DFT results

DD-r2SCANH gives cubic antiperovskite Mg3NSb (at 15 GPa) a calculated band-gap energy of 1.56 eV. In the lab, Mg3NSb (Pm-3m) shows a smallest direct gap of 1.3 eV (film, 295 K, optical absorption onset). DFT-HSE06 gives Heusler Rh2CuSn (Fm-3m) a density of states within about 0.2 eV of the Fermi energy of 0.295 states/eV per atom and a mean magnitude of the group velocity on the Fermi surface of 7.052 10⁵ m/s. DFT-HSE06 gives Ag3PO4 (P-3m1, no. 164) a calculated band-gap energy of 1.70 eV. PBEsol+D3 gives CaLiP (P63/mmc, no. 194) a bulk modulus K of 54 GPa.